Computed values

In experiments on Ti2Co (Fd-3m) at ambient pressure, the volume is 12.70 Å³/atom (diffraction). OFR2 gives Ti$_{2}$Co in I4/mmm (at 8 GPa) a V/N of 13 Å³/atom.
DFT-r2SCAN predicts that tetragonal BaTiO3 in P4mm (-2.4% biaxial strain in the (110) plane, other dimensions held) has a mean nearest-neighbour distance of 2.077 Å.
PET-OMat-S (machine-learned potential) predicts that TaWMo$_{2}$C$_{4}$ in P2/m has a Hill shear modulus of 156.7 GPa, a modulus of elasticity (Hill average) of 404.9 GPa, a VRH Poisson's ratio of 0.292, an aggregate compressional wave velocity V$_{P}$ of 6.724 km s⁻¹, an aggregate shear-wave velocity V$_{S}$ of 3.646 km s⁻¹ and a Debye temperature derived from elastic moduli of 550.6 K.
DFT-PBEsol gives Ti$_{2}$Pt$_{2}$GeSi in P$\bar{4}$m2 (remark: doubtful) an electron band mass of 0.54 mₑ.
G0W0+BSE predicts that scheelite-type ScVO4 in I41/a (-0.75% biaxial strain in the (001) plane) has a binding energy of the first direct exciton of 0.788 eV, an energy of the first bright exciton of 3.621 eV and a n(589 nm) with excitonic effects of 2.403.
DFT-r2SCAN predicts that Rb$_{2}$AuF in Cmcm has an electron band mass of 0.53 mₑ.
DFT-r2SCAN predicts that Sr$_{2}$SnPbO$_{6}$ in Cm (remark: doubtful) has a directionally averaged hole effective mass (harmonic mean) of 1.791 mₑ.
DFT-HSE06 predicts that Ag$_{2}$B in P$\bar{3}$m1 has a B$_{0}$ of 107 GPa.
DFT-PBEsol predicts that Hf$_{4}$CN$_{3}$ in Cmmm has a formation enthalpy of -1.8 eV per atom.
r2SCAN+D3(BJ)-ATM predicts that AlGa3SiO8 in Cm has an electron band mass of 0.35 mₑ.
DFT (LDA) gives AgRuAu2 in I-4m2 a total magnetic moment per atom of 0.3 μB per atom.
rVV10 predicts that Pt3S2Se4 in Cm has a B$_{0}$ of 52 GPa.
PET-OMAD-S (machine-learned potential) gives B11 TiAu (remark: without LO-TO splitting) a highest Γ-point phonon frequency of 282 cm⁻¹.
DFT-PBEsol gives Nb$_{2}$CrMn in Fm$\bar{3}$m (+2% uniaxial strain along [001]) an average DOS within approximately ±0.2 eV of the Fermi level of 0.801 states/eV per atom, an average Fermi velocity of 3.965 10⁵ m/s, a total energy per atom referenced to zero strain of 6.044 meV atom⁻¹ and an applied uniaxial stress (σ > 0 for tension) of 6.729 GPa.
GFN1-xTB (tight binding) predicts that Si$_{5}$CGe$_{4}$ in R3m has an average DOS within approximately ±0.2 eV of the Fermi level of 0.059 states/eV per atom.
DFT-PBEsol predicts that TiMoN2 in P312 has a formation enthalpy of -1.2 eV per atom.
DFT-r2SCAN predicts that Ag$_{2}$HgZrS$_{2}$TeSe in P1 has a V/N of 28 Å³/atom.
DFT-r2SCAN gives Y2LuAlO6 in R-3 (-1% biaxial strain in the (10-10) plane) a V/N of 12 Å³/atom.
AM05 gives Ba$_{2}$Ga$_{2}$O$_{5}$ in C2/m an electron band mass of 0.35 mₑ.
As measured, unstrained Nb3Sb (A15, Pm-3n) has a band gap of 0 eV (a metal, no gap). r2SCAN+SOC predicts that Cr3Si-type Nb$_{3}$Sb (+2.4% biaxial strain in the (110) plane) has a calculated bandgap energy of 0.0 eV.
MACE-MPA-0+D3(BJ) (machine-learned potential) predicts that YInCO in P6$_{3}$mc (remark: without LO-TO splitting) has a highest Γ-point phonon frequency of 452 cm⁻¹.
DFT-r2SCAN gives Zr$_{3}$N$_{2}$ in R$\bar{3}$m (-1.2% uniaxial strain along [1-100]) a V/N of 14 Å³/atom.
DFT-PBEsol gives CSi$_{7}$ in I$\bar{4}$2m a calculated bandgap energy of 0.3 eV.
DFT-r2SCAN gives ordered In$_{0.75}$Ga$_{0.25}$ in Pm$\bar{3}$m an average DOS within approximately ±0.2 eV of the Fermi level of 0.456 states/eV per atom.
Experimentally, Cu3SbS4 (I-42m) has a highest zone-centre phonon of 340 cm⁻¹ (nanostructure, micro-Raman). optB88-vdW predicts that famatinite Cu3SbS4 in I-42m (+2.4% biaxial strain in the (100) plane) (remark: without LO-TO splitting) has a highest Γ-point phonon frequency of 282 cm⁻¹.
DFT-PBEsol predicts that Ba2CdH6 in P-3m1 (on the lattice of Ba2MgH6) (remark: doubtful) has an ε(0) of 17.
DFT (LDA) gives KSr$_{2}$SbO in P4/mmm a calculated bandgap energy of 0.4 eV.
SevenNet-l3i5 (machine-learned potential) gives YScRhNi in F$\bar{4}$3m an aggregate compressional wave velocity V$_{P}$ of 4.592 km s⁻¹, an aggregate shear-wave velocity V$_{S}$ of 1.818 km s⁻¹ and a Debye temperature derived from elastic moduli of 232.5 K.
PET-MAD-S 1.6 (machine-learned potential) gives Rb$_{2}$SrSnTe$_{4}$ in I$\bar{4}$2m a Hill shear modulus of 5.82 GPa, a modulus of elasticity (Hill average) of 15.58 GPa, an elastic stiffness c11 of 29.78 GPa, an elastic stiffness c12 of 5.17 GPa, an elastic stiffness c13 of 9.46 GPa and an elastic stiffness c33 of 40.43 GPa.
When unstrained Ca2CuO3 (Immm) is measured, the volume is 12.56 Å³/atom (diffraction). DFT-HSE06 gives Ca$_{2}$CuO$_{3}$ in Immm (+0.5% uniaxial strain along [001]) a V/N of 12 Å³/atom.
BEEF-vdW predicts that ScAuTe2 in R-3m has a V/N of 34 Å³/atom.
DFT-HSE06 gives Sr2Ca4TeSe5 in C2 (+3.38% shear strain between [100] and [010]) a mean nearest-neighbour distance of 2.991 Å, a minimum distance from Te to its nearest neighbors of 3.066 Å and a distance from Te to its farthest first-shell neighbor of 3.244 Å.